PBEsol predicts that BaMn2As2 (barium manganese arsenide) (I4/mmm, tetragonal) (under biaxial strain of +3% in the (110) plane) has a magnetic moment of 0.00 μ_B/atom. r2SCAN gives LaMn2Li3 intermetallic (P6/mmm, hexagonal) (ε_[1-100] = +2.4%, uniaxial) a magnetic moment of 0.00 μ_B/atom. r2SCAN gives AgCuCoSn intermetallic (F-43m, cubic) (under 10 GPa) (remark: doubtful) a magnetic moment of 0.37 μ_B/atom. r2SCAN gives hcp Ni a magnetic moment of 0.68 μ_B/atom. As measured, Ni (Fm-3m) has a saturation moment per atom of 0.62 μB (experimental value quoted from the CRC Handbook).